Computed values

## Fr2PdI2Cl4 (I4/mmm)
r²SCAN+rVV10 results
calculated band gap: 1.0 eV

## RbK2GaAs2 (Ibam)
r²SCAN+rVV10 results
calculated band gap: 0.7 eV

## C22H18Br2N2O8 (C2/m)
HSE06 hybrid DFT results
calculated band gap: 3.3 eV

## Mn2Pd9Te (P4/mmm)
r2SCAN meta-GGA results
calculated band gap: 0.0 eV

## Ba2Au4SnSb3 (P-4m2)
r²SCAN+rVV10 results
calculated band gap: 0.0 eV

## SrBiS2F (P4/nmm)
GW (G₀W₀@r²SCAN) results
calculated band gap: 1.4 eV
expt.: band gap = 1.07 eV (tetragonal layered, powder, optical absorption)

## Na3Mn3GeO8 (C2/m)
HSE06 hybrid DFT results
calculated band gap: 3.2 eV

## Mg2HgZnS4 (I-42m)
HSE06 hybrid DFT results
calculated band gap: 2.8 eV

## Ba2Cu2Te4O11Br2 (P-1)
r²SCAN+U results
calculated band gap: 1.7 eV

## NaEu4S5 (I4/m)
r²SCAN+rVV10 results
calculated band gap: 0.0 eV

## Dy2O2(CN2) (P-3m1)
HSE06 hybrid DFT results
remark: 4f levels left out
calculated band gap: 5.2 eV

## Ca2AuSn (Amm2)
r2SCAN meta-GGA results
calculated band gap: 0.0 eV

## BaMg3Pb2 (C2/m)
HSE06 hybrid DFT results
calculated band gap: 0.0 eV

## KTiVCl6 (C2/c)
r²SCAN+U+rVV10 results
calculated band gap: 1.3 eV

## Cs2CuAmBr6 (Fm-3m)
HSE06 hybrid DFT results
calculated band gap: 1.1 eV

## Cs3UCl7 (Cm)
HSE06 hybrid DFT results
calculated band gap: 3.2 eV

## Sr2MnAmO6 (Fm-3m)
HSE06 hybrid DFT results
calculated band gap: 2.2 eV

## Na2CdCl4 (Pbam)
HSE06 hybrid DFT results
calculated band gap: 5.1 eV

## InGaTe3 (P21/c)
HSE06 hybrid DFT results
calculated band gap: 1.2 eV

## Ti4CrAl3 (P4/mmm)
r2SCAN meta-GGA results
calculated band gap: 0.0 eV

## K2ReBrCl6 (P1)
HSE06 hybrid DFT results
calculated band gap: 0.9 eV

## Cs5NpO5 (C2/m)
HSE06 hybrid DFT results
calculated band gap: 0.0 eV

## Ce2(C3H2O6)3·6H2O (R32)
HSE06 hybrid DFT results
calculated band gap: 4.0 eV

## GeSe (I4/m)
r²SCAN+rVV10 results
calculated band gap: 0.9 eV
expt.: GeSe (orthorhombic, Pnma): band gap = 1.16 eV

## MnFe3B4 (Pmm2)
r2SCAN meta-GGA results
calculated band gap: 0.0 eV

## CsRb3Br4 (Cmmm)
HSE06 hybrid DFT results
calculated band gap: 5.5 eV

## Mg2Ir2Zn (Immm)
r2SCAN meta-GGA results
calculated band gap: 0.0 eV

## CsRb3Np2S6 (C2/m)
r²SCAN+rVV10 results
calculated band gap: 1.0 eV

## KTl2NpF8 (I-4m2)
HSE06 hybrid DFT results
calculated band gap: 2.0 eV

## Ni5RuZn6 (Cmmm)
r2SCAN meta-GGA results
calculated band gap: 0.0 eV

## RbTlMgF4 (I4mm)
HSE06 hybrid DFT results
calculated band gap: 5.3 eV

## BaBeF4 (Pnma)
HSE06 hybrid DFT results
calculated band gap: 10.1 eV